DFT results

Experimentally, unstrained SrO (Fm-3m) has an electronic permittivity of 3.31 (square of refractive index, labelled sodium D line) and a refractive index of 1.87 (average index). When rock-salt SrO (-2.4% [111] uniaxial strain, lateral dimensions fixed) is calculated with r²SCAN, the lowest ω_opt(Γ) (< 0 if imaginary) is 225.8 cm⁻¹, the average high-frequency dielectric constant is 3.530, the n∞ (orientational average) is 1.879 and the extraordinary minus ordinary refractive index is -0.008.

We ran r²SCAN on Ir2LaBaGe6 in Amm2 and found that its θD from the mean sound velocity is 302.5 K.

We ran mBEEF on RuNbVTa in P4mm and found that its E_form is -0.3 eV atom⁻¹.

We ran r²SCAN on L12 Pt3Ag in Pm-3m (+0.8% biaxial strain in the (001) plane) (remark: without LO-TO splitting) and found that its highest phonon wavenumber at q = 0 (without LO–TO splitting) is 198 cm⁻¹.

We ran HSE06 on V2CuO6 in P-1 and found that its theoretical band gap is 3.5 eV.

In the lab, EuC2 (C2/c) shows a saturation moment per atom of 2.233 μB (ceramic, 2.5 K, vibrating sample magnetometry up to 14 T). We ran PBEsol+U+SOC on EuC2 in I4/mmm (remark: doubtful: the result may owe much to the strain of another method's geometry) and found that its net magnetic moment μ is 2.3 Bohr magnetons per atom.

We ran PBEsol+U on NiCeAs in P63/mmc and found that its density of states within about 0.2 eV of the Fermi energy is 2.193 states/eV per atom, its spin polarization P close to the Fermi level is 56.90 % and its largest atomic spin magnetic moment is 0.599 Bohr magnetons.

We ran optPBE-vdW on W2Mo4RuAg in Pmmm and found that its volume per atom is 16 Å³/atom.

We ran GFN1-xTB (tight binding) on Ge3Si2C in P3m1 (ε_biax = -0.5% in the (10-10) plane) and found that its density of states within about 0.2 eV of the Fermi energy is 0.129 states/eV per atom, its strain energy is 0.182 meV per atom and its average in-plane stress (σxx + σyy)/2 (tensile > 0) is -0.275 GPa.

We ran LDA on CaGe2Br6 in R-3m (remark: doubtful) and found that its directional harmonic mean hole mass ⟨1/mh*⟩⁻¹ is 2.067 m₀.

When Cd3SrO4 in Pm-3m is calculated with HSE06, the theoretical band gap is 1.0 eV.

We ran PET-OMat-S (machine-learned potential) on HfTa2V3N6 in P-6m2 and found that its volume per atom is 10 Å³/atom.